First-principles data

Formula  Space group  System  Theory  Remark  Result  measured
HgCd5S3Se3  P3m1  -  WC  -  min. optical phonon freq. at Γ (imag. as negative) 18.93 cm⁻¹  -
TaNbW2  Imm2  -  GGA-PBEsol  -  polycrystalline Poisson's ratio ν (Hill average) 0.337; longitudinal sound velocity vl (polycrystalline) 4.841 km/s; speed of sound (shear waves, polycrystal) 2.403 km/s; Debye temperature from elastic wave velocities 315.2 K  -
GaAl2B2N5  Cm  -  GGA-PBEsol  -  V/N 8.6 Å3/atom  -
Cs2KIrBr6  Fm-3m  -  GGA-PBEsol  -  mean electronic dielectric constant ε∞ 3.540; orientationally averaged refractive index in the long-wavelength limit 1.881; optical birefringence (extraordinary minus ordinary) 0.000  -
Zn3TaVO8  Cmc21  -  PET-OMAD-S (machine-learned potential)  -  G_VRH 43.56 GPa; VRH-averaged elastic modulus E 115.8 GPa; ω_max(Γ) of the simulation cell 868.5 cm⁻¹; Zn3V2O8–Zn3Ta2O8 mixing energy (Cmce endmembers as reference) 1.247 meV atom⁻¹; polycrystalline Poisson's ratio ν (Hill average) 0.329; longitudinal sound velocity vl (polycrystalline) 5.289 km/s  -
SrAsH  R3m  same cell size and shape as SrPH  r²SCAN  -  mean distance to the closest neighbouring atom 1.924 Å; average distance from the As site to its first coordination shell 1.540 Å  -
Ga5SbAs4  I-4m2  -  HSE  -  enthalpy of formation -0.40 eV per atom  -
CdGa2SiO6  P-3m1  -  SevenNet-l3i5+D3(BJ) (machine-learned potential)  -  elastic constant C44 15.31 GPa; polycrystalline Poisson's ratio ν (Hill average) 0.378  -
In2Al2As3Sb  R3m  -  PET-MAD-S 1.6 (machine-learned potential)  without LO-TO splitting  top zone-centre optical mode 372 cm⁻¹  -
Y2BiO2  I4/mmm  +4.5% uniaxial strain along [100], other dimensions held  r²SCAN+SOC  doubtful  strain energy per atom 14.93 meV atom⁻¹  -
Ca3Ag  P-6m2  -  MACE-MPA-0 (machine-learned potential)  -  min. optical phonon freq. at Γ (imag. as negative) 57.95 cm⁻¹  -
W2IrCu  Cmmm  -  r²SCAN  -  average DOS within approximately ±0.2 eV of the Fermi level 0.577 states/eV per atom; Drude plasma energy ħω_p averaged over directions 6.016 eV; ⟨ρλ⟩ (orientational average) 8.914 10⁻¹⁶ Ω m²  -
Hf3Al2B4  R32  +1.6% uniaxial strain along [1-100], other dimensions held  r²SCAN  -  average DOS within approximately ±0.2 eV of the Fermi level 0.127 states/eV per atom; strain energy per atom 3.483 meV atom⁻¹; σ (uniaxial, tension positive) 5.468 GPa  -
B2 RhIn  -  biaxial ε∥ = -3%, (001) plane  HSE  -  calculated energy gap 0.00 eV  -
PdNO2F6  Cmmm  at 1.5 GPa  AM05  -  total magnetic moment per atom 0.10 μB per atom  -
MgLaGe2  P4/mmm  -  SCAN  -  calculated energy gap 0.00 eV  -
Ga2B4As3Sb3  P3m1  -  GGA-PBEsol  -  G_VRH 66.76 GPa; VRH-averaged elastic modulus E 161.6 GPa; elastic constant C11 187.5 GPa; elastic constant C12 46.37 GPa; elastic constant C13 37.99 GPa  -
RbCs4AuP2  R-3m  -  GGA-PBEsol  -  Debye temperature from elastic wave velocities 118.4 K  -
cubic Nb3Sn  -  -  r²SCAN-L  -  enthalpy of formation -0.17 eV per atom  NbSn0.3333 (alloy, Pm-3n): formation enthalpy -0.1678 eV/atom (298 K, Knudsen effusion mass spectrometry at high temperature)
GeTe2  Pbcn  -  HISS  -  V/N 30.8 Å3/atom  -
Ni2MnCu  C2/c  -  HSE  not the ground state  enthalpy of formation -0.05 eV per atom  -
Mn4Rh4Bi3Sb  P-43m  -  mBEEF  -  total magnetic moment per atom 1.31 μB per atom  -
AuAg  P4/nmm  -  rev-vdW-DF2  -  V/N 17.3 Å3/atom  -
Ag3Cu  I4/mmm  -  r²SCAN  -  enthalpy of formation 0.09 eV per atom  -
CdAlAsSe  R3m  -  GGA-PBEsol  -  V/N 25.2 Å3/atom  -
LaYAl2  P4/mmm  -  WC  -  average DOS within approximately ±0.2 eV of the Fermi level 0.417 states/eV per atom  -
ZrSn3Se8  R-3m  -  r²SCAN+D3(BJ)  -  V/N 26.6 Å3/atom  -
Li3Te  Pm-3m  same cell size and shape as Ag3Te  optB86b-vdW  -  average DOS within approximately ±0.2 eV of the Fermi level 0.194 states/eV per atom  -
BeO  Pm-3n  at 10 GPa  PET-OMat-S (machine-learned potential)  -  min. optical phonon freq. at Γ (imag. as negative) 322.9 cm⁻¹; average κL at 300 K 72.91 W/mK; directionally averaged lattice thermal conductivity at 300 K without isotope scattering 73.12 W/mK  BeO (P63mc) at ambient pressure: thermal conductivity 220 W/(m K)
Ba2LaRuO6  P-1  +0.5% biaxial strain in the (100) plane  HSE  not the ground state  highest spin moment of any atom 1.889 μ_B; strain energy per atom 0.424 meV atom⁻¹; average in-plane stress (tensile positive) 0.890 GPa  unstrained Ba2LaRuO6 (P-1): ordered moment 1.96 μB (powder, for Ru, neutron diffraction)
CsKRb2Mg4Sb4  I4mm  -  PBEsol+D3(BJ)  -  average electron effective mass 0.25 m0  -
VAu3  P4/mmm  -  HISS  not the ground state; doubtful  calculated energy gap 0.00 eV  -